## Nb2PtPd3 (Pmm2)
optB88-vdW results
volume per atom: 15.9 A^3/atom

## ScTiAg4 (No. 123)
DFT-PBEsol results
volume per atom: 17.2 A^3/atom

## Sr2ScNbO6 (No. 12)
DFT-HSE06 results
formation enthalpy: -3.30 eV/atom

## Nb3IrPd2 (No. 123)
DFT-r2SCAN results
remark: without LO-TO splitting
highest phonon wavenumber at q = 0 (without LO–TO splitting): 226 cm⁻¹

## CaCuAl6 (No. 123)
vdW-DF-cx results
DOS near EF (about ±0.2 eV): 0.229 states/eV per atom

## scandium disilicide (No. 63)
DFT-r2SCAN results
remark: without LO-TO splitting
highest phonon wavenumber at q = 0 (without LO–TO splitting): 454 cm⁻¹

## BaSrPtGa (No. 160)
DFT-PBEsol results
elastic stiffness c13: 8.88 GPa
elastic stiffness c33: 18.05 GPa
elastic stiffness c44: 3.95 GPa
direction-averaged Drude plasma frequency: 3.204 eV
ωp (basal plane): 3.423 eV
c-axis Drude plasma frequency: 2.713 eV

## Cu2CaSnSSe3 (Cm)
AM05 results
remark: doubtful
directional harmonic mean hole mass ⟨1/mh*⟩⁻¹: 0.726 m0

## NaIrS2 (No. 166)
DFT-HSE06 results
theoretical band-gap energy: 2.16 eV

## CuScTe2 (R3m)
GW (G₀W₀@r2SCAN) results
theoretical band-gap energy: 0.88 eV

## MnPt4 (No. 87)
WC results
remark: not the ground state
DOS near EF (about ±0.2 eV): 1.316 states/eV per atom
spin polarisation near the Fermi level: 10.19 %
largest local spin magnetic moment μ_spin: 3.758 μB

## strontium hexafluorogermanate (No. 225)
PET-MAD-S 1.6 (machine-learned potential) results
remark: without LO-TO splitting
highest phonon wavenumber at q = 0 (without LO–TO splitting): 656 cm⁻¹

## RhCu2Al (No. 99)
DFT-r2SCAN results
DOS near EF (about ±0.2 eV): 0.368 states/eV per atom
average Fermi velocity: 5.137 10⁵ m/s
direction-averaged Drude plasma frequency: 5.123 eV
ωp (basal plane): 5.622 eV
c-axis Drude plasma frequency: 3.939 eV
direction-averaged ρλ: 12.77 10⁻¹⁶ Ω m²

## α-quartz GeO2 (P3121), +3% biaxial strain in the (0001) plane, other dimensions held
DFT-PBEsol results
remark: without LO-TO splitting
highest phonon wavenumber at q = 0 (without LO–TO splitting): 908 cm⁻¹
experimental value: unstrained GeO2 (P3121): highest zone-centre phonon 960 cm⁻¹ (Raman)

## Hg3SbAs2P3 (No. 8)
rVV10 results
mean As–neighbor distance (3 nearest neighbors): 2.413 angstrom
mean Sb–neighbor distance (3 nearest neighbors): 2.619 angstrom

## CaMgZnAl (F-43m), at 6 GPa
DFT-HSE06 results
remark: without LO-TO splitting
highest phonon wavenumber at q = 0 (without LO–TO splitting): 294 cm⁻¹